HSE06@PBE run on C in Fd-3m finished: calculated VBM–CBM gap = 5.3 eV [experiment: band gap = 5.5 eV (diamond, 298 K)]
rSCAN run on zinc-blende CdSe in F-43m, -1.6% uniaxial strain along [001] finished: volume per atom = 29 Å³/atom [experiment: unstrained CdSe (P63mc): volume = 28.05 Å³/atom (diffraction)]
PET-OMat-S (machine-learned potential) run on zinc-blende ZnS in F-43m, +3% biaxial strain in the (001) plane finished: volume per atom = 21 Å³/atom [experiment: unstrained ZnS (F-43m): volume = 19.78 Å³/atom (diffraction)]
DFT (LDA) run on cubic MgBNi3 in Pm-3m finished: near-Fermi-level density of states (DOS, window half-width ≈ 0.2 eV) = 0.724 states/eV per atom
DFT-PBEsol run on cubic intermetallic AgCuPt in F-43m finished: bulk elastic modulus = 147 GPa
PET-OMAD-S (machine-learned potential) run on cubic ordered Sn0.875Si0.125 in P-43m finished: volume per atom = 33 Å³/atom
PW91 run on wurtzite AlAs finished: calculated VBM–CBM gap = 1.7 eV [experiment: AlAs (F-43m): band gap = 2.16 eV]
DFT-PBEsol run on PtS in P42/mmc, at 16 GPa finished: calculated VBM–CBM gap = 0.4 eV [experiment: PtS (tetragonal, B17, P42/mmc) at ambient pressure: optical gap = 0.8 eV (polycrystal)]
DFT-PBEsol run on B2 RuTi finished: electrical resistivity at 300 K = 5 μΩ·cm
WC run on trigonal beryllium zinc sulfide BeZnS2 in P3m1 (remark: without LO-TO splitting) finished: highest-frequency Γ mode without LO–TO splitting = 564 cm-1
DFT-PBEsol run on hcp Hf in P63/mmc finished: near-Fermi-level density of states (DOS, window half-width ≈ 0.2 eV) = 0.797 states/eV per atom, average Fermi velocity = 3.534 10⁵ m/s, direction-averaged Drude plasma frequency = 4.240 eV, Drude plasma frequency for light polarized in the basal plane = 4.153 eV, bare c-axis plasma frequency ωp,c = 4.409 eV, ρ0λ averaged over transport directions = 13.56 10⁻¹⁶ Ω m²
DFT-r2SCAN run on tetragonal titanium vanadium carbide TiVC2 in P4/mmm finished: C13 = 129.1 GPa, C33 = 620.8 GPa, C44 = 207.5 GPa, polycrystalline Poisson's ratio ν (Hill average) = 0.200, longitudinal wave speed cL in a polycrystal = 10.39 km/s, isotropic aggregate VS = 6.365 km/s
DFT-PBEsol run on ilmenite-type MgTiO3, on the lattice of MgGeO3 (remark: doubtful) finished: directionally averaged hole effective mass (harmonic mean) = 2.296 m_e
DFT-PBEsol run on L12 PtAu3 in Pm-3m finished: longitudinal wave speed cL in a polycrystal = 3.438 km/s, isotropic aggregate VS = 1.137 km/s, Debye characteristic temperature from elastic data = 151.4 K
GW (G₀W₀@PBE) run on zincblende GaAs, +2.25% shear strain between [110] and [001] finished: calculated min. direct gap = 0.749 eV [experiment: unstrained GaAs (zincblende, F-43m): band gap = 1.43 eV]
DFT-r2SCAN run on cubic Cu in Fm-3m, -1.6% biaxial strain in the (001) plane finished: electrical resistivity at 300 K = 2 μΩ·cm [experiment: unstrained Cu (fcc, Fm-3m): resistivity = 1.72 μΩ cm (293 K)]
MACE-MPA-0 (machine-learned potential) run on zincblende Sn0.5Ge0.5, +1.6% biaxial strain in the (001) plane finished: ΔE vs. the undeformed cell = 2.527 meV/atom, mean biaxial stress (tension positive) = 0.867 GPa
rev-vdW-DF2 run on tetragonal Ga2AlBN4 in P-42m, +2.25% biaxial strain in the (001) plane, other dimensions held finished: ΔE vs. the undeformed cell = 13.85 meV/atom, mean biaxial stress (tension positive) = 10.27 GPa
DFT-PBEsol run on rutile SnO2 in P42/mnm, -3% biaxial strain in the (001) plane (remark: without LO-TO splitting) finished: highest-frequency Γ mode without LO–TO splitting = 787 cm-1 [experiment: unstrained SnO2 (rutile, P42/mnm): highest zone-centre phonon = 779.2 cm⁻¹ (powder, Raman)]
DFT (LDA) run on B2 W0.5Mo0.5 finished: volume per atom = 15 Å³/atom
DFT-PBEsol run on cubic calcium gold arsenide CaAuAs in F-43m finished: volume per atom = 23 Å³/atom
DFT-r2SCAN run on trigonal intermetallic AgCuSn2 in P-3m1 finished: volume per atom = 21 Å³/atom
PET-OMAD-S (machine-learned potential) run on rhombohedral intermetallic MgSc in R-3m finished: volume per atom = 23 Å³/atom
DFT-PBE run on L12 AgAu3 in Pm-3m finished: volume per atom = 18 Å³/atom